trigonal CaPtWO6 (calcium platinum tungsten oxide) (space group P312)
functional: HSE06
lowest optical phonon frequency at Γ (imaginary shown as negative): 108.3 1/cm

orthorhombic Li3PSe4 (lithium tetraselenophosphate) (space group Pmn21)
functional: LDA
calculated band gap: 1.76 eV

triclinic Bi3SbS4Br4 (space group P1), biaxial ε∥ = +2.4%, (100) plane
functional: r²SCAN+D3(BJ)
cell length a: 6.257 angstrom
lattice parameter b: 7.493 angstrom
lattice constant c: 8.172 angstrom
ρ: 5.781 g cm⁻³
average nearest-neighbor distance: 2.701 angstrom
minimum distance from Sb to its nearest neighbors: 2.472 angstrom

TiVW (space group P3m1)
functional: LAK
volume: 15.8 Å³ per atom

tetragonal BaSrCa2Sb2O (space group I4mm)
functional: HSE06
volume: 29.2 Å³ per atom

tetragonal intermetallic CoPd3 (space group P4/mmm), biaxial ε∥ = +2%, (001) plane
functional: MEAM (force field)
volume: 14.0 Å³ per atom

hexagonal N (nitrogen) (space group P63/mmc), under 1.5 GPa
functional: DD-PBE0
calculated minimum direct band gap: 13.48 eV
experiment: N2 (Pa-3): optical gap 8.5 eV (film, 6 K, VUV absorption)

cubic Hf3SnO8 (hafnium tin oxide) (space group P-43m)
functional: r2SCAN
remark: doubtful
average κL at 300 K: 3.724 W/m-K
average lattice thermal conductivity of the isotopically pure crystal at 300 K: 3.731 W/m-K